{"formula": "W2SSe3", "sg": "P-1", "xc": "r2SCAN+rVV10", "remark": "without LO-TO splitting", "top optical phonon [cm-1]": 419}
{"formula": "Mg2CdHg4Se7", "sg": "R3m", "xc": "PET-OMat-S+D3(BJ) (machine-learned potential)", "remark": "without LO-TO splitting", "top optical phonon [cm-1]": 295}
{"formula": "MgZnO2", "sg": "P3m1", "case": "+2% biaxial strain in the (0001) plane, other dimensions held", "xc": "r²SCAN", "mean distance to the nearest neighbour [Å]": 2.000, "shortest distance from O to its first shell of neighbours [Å]": 1.991, "longest distance from O to its first shell of neighbours [Å]": 2.016}
{"formula": "Y2Ru2Zn", "sg": "Immm", "case": "+1.2% shear strain between [010] and [100]", "xc": "PET-MAD-S 1.6 (machine-learned potential)", "energy relative to the unstrained cell [meV/atom]": 0.393, "shear stress [GPa]": 0.511}
{"formula": "Mg2RhAl2In", "sg": "C2/m", "xc": "r²SCAN", "mean distance from Al to its 12 nearest neighbours [Å]": 2.907, "mean distance from In to its 12 nearest neighbours [Å]": 2.921}
{"formula": "Sr2CdAsSb", "sg": "Cmc2_1", "case": "+0.5% biaxial strain in the (010) plane", "xc": "GGA-PBEsol", "lowest optical phonon at the zone centre (negative if imaginary) [cm⁻¹]": 49.62}
{"formula": "zinc-blende BP", "sg": "F-43m", "case": "-3.6% uniaxial strain along [001]", "xc": "BLYP", "energy relative to the unstrained cell [meV/atom]": 15.41, "uniaxial stress, positive in tension [GPa]": -11.11}
{"formula": "Co6Zn3Si2Ge", "sg": "Cmmm", "case": "+2% biaxial strain in the (001) plane", "xc": "r2SCAN+SOC", "computed band gap [eV]": 0.00}
{"formula": "Heusler HfPd2In", "xc": "GGA-PBEsol", "remark": "without LO-TO splitting", "top optical phonon [cm-1]": 157}
{"formula": "Be2Zn3CdSe2S2Te2", "sg": "P1", "xc": "GGA-PBEsol", "mean electronic relative permittivity": 7.337, "long-wavelength refractive index (mean over directions)": 2.709}
{"formula": "SiP", "sg": "P-3m1", "case": "+1% biaxial strain in the (0001) plane", "experimental value": "unstrained SiP (Cmc21): volume 20.64 Å³/atom (293 K, diffraction)", "xc": "r2SCAN+D3(BJ)", "volume [Å³/atom]": 20.6}
{"formula": "Zr3Cu4Ga2", "sg": "P-62m", "xc": "r2SCAN+D3(BJ)", "energy of formation [eV/atom]": -0.41}
{"formula": "Pt4TeS3", "sg": "Pm", "xc": "optB86b-vdW", "density of states within about 0.2 eV of the Fermi level [states/eV per atom]": 0.466}
{"formula": "BaRh3B2", "sg": "P6/mmm", "case": "+2% biaxial strain in the (0001) plane, other dimensions held", "xc": "HSE06", "lowest optical phonon at the zone centre (negative if imaginary) [cm⁻¹]": 80.09}
{"formula": "NbO", "sg": "Pm-3m", "xc": "r²SCAN", "density of states within about 0.2 eV of the Fermi level [states/eV per atom]": 0.333}
{"formula": "B1 NaF", "case": "-1.5% biaxial strain in the (111) plane", "experimental value": "unstrained NaF (Fm-3m): a = 4.634 Å (powder, X-ray diffraction); unstrained NaF (villiaumite, cubic, Fm-3m): density 2.79 g/cm³", "xc": "r²SCAN", "lattice constant a [Å]": 4.552, "density [g/cm³]": 2.957, "mean distance to the nearest neighbour [Å]": 2.276, "shortest distance from F to its first shell of neighbours [Å]": 2.276, "longest distance from F to its first shell of neighbours [Å]": 2.276, "strain normal to the (111) plane [%]": 1.044}
{"formula": "chalcopyrite CuBS2", "case": "+1% biaxial strain in the (110) plane", "xc": "r²SCAN", "energy relative to the unstrained cell [meV/atom]": 2.252, "mean in-plane stress, positive in tension [GPa]": 2.537}
{"formula": "Se", "sg": "C2/m", "experimental value": "Se (gray, helical chains, P3121): band gap 1.84 eV", "xc": "DD-PBE0", "computed band gap [eV]": 1.10}
{"formula": "Li2CdPbO4", "sg": "I-42m", "xc": "GGA-PBEsol", "mean electron mass [m_e]": 0.19}
{"formula": "LiCoBr4", "sg": "I-4", "xc": "AM05", "density of states within about 0.4 eV of the Fermi level [states/eV per atom]": 0.520, "largest spin moment on one atom [μB]": 2.566}
{"formula": "CoNiB2", "sg": "Amm2", "case": "at 4 GPa", "xc": "LDA", "density of states within about 0.2 eV of the Fermi level [states/eV per atom]": 0.506, "mean Fermi velocity [10⁵ m/s]": 3.328}
{"formula": "SrCa2AuN", "sg": "P4/mmm", "xc": "r²SCAN", "resistivity times mean free path, ρλ (along c) [10⁻¹⁶ Ω m²]": 21.68}
{"formula": "Na2LiTlI4", "sg": "Cmmm", "case": "+1% biaxial strain in the (010) plane", "xc": "r²SCAN", "lattice constant a [Å]": 9.435, "lattice constant b [Å]": 12.97, "lattice constant c [Å]": 4.588, "density [g/cm³]": 4.524, "mean distance to the nearest neighbour [Å]": 3.162, "shortest distance from Tl to its first shell of neighbours [Å]": 3.445}
{"formula": "MgHf2C", "sg": "R3m", "xc": "r²SCAN", "density of states within about 0.2 eV of the Fermi level [states/eV per atom]": 0.591, "mean Fermi velocity [10⁵ m/s]": 3.730, "Drude plasma energy (mean over directions) [eV]": 3.947, "Drude plasma energy (in the basal plane) [eV]": 4.509, "Drude plasma energy (along c) [eV]": 2.466, "resistivity times mean free path, ρλ (mean over directions) [10⁻¹⁶ Ω m²]": 15.47}